Calculated properties

According to DFT-r2SCAN, BaIn4Sr3Zn4 (space group Pm) has a cell volume per atom of 27 Å³ per atom. According to PET-OMat-S (machine-learned potential), ordered Cd0.8Hg0.2Se (space group I-4m2) has a cell volume per atom of 30 Å³ per atom. According to rigid-ion Morse (force field), MgO3Zn2 (space group Imm2) has a cell volume per atom of 12 Å³ per atom. At the DFT-HSE06 level, Cu2InSScSe3 (space group P1) shows a cell volume per atom of 24 Å³ per atom. At the MACE-MPA-0 (machine-learned potential) level, Au4Ba2GaIn2Zn (space group C222) ((001) plane strained biaxially by -1%) shows a cell volume per atom of 25 Å³ per atom. According to PET-OMAD-S (machine-learned potential), Si2Sn (space group C2/m) has a cell volume per atom of 24 Å³ per atom. According to MACE-MPA-0 (machine-learned potential), AuPd2Zr (space group I4/mmm) has a cell volume per atom of 17 Å³ per atom. According to optPBE-vdW, NbV4Zr (space group F-43m) has a cell volume per atom of 16 Å³ per atom. According to DFT-PBEsol, MnTiF6 (space group Fm-3m) has a cell volume per atom of 15 Å³ per atom. At the DFT-r2SCAN level, H-phase AlNTi2 shows a cell volume per atom of 13 Å³ per atom. Measurements on unstrained Se2Ta (P63/mmc) find a volume of 21.75 Å³/atom (diffraction). At the HSE06+D3(BJ) level, Se2Ta (space group P-6m2) ((0001) plane strained biaxially by -1%) shows a cell volume per atom of 20 Å³ per atom. According to r2SCAN+D3(BJ), Ag2Al2Ga (space group P-3m1) has a cell volume per atom of 18 Å³ per atom.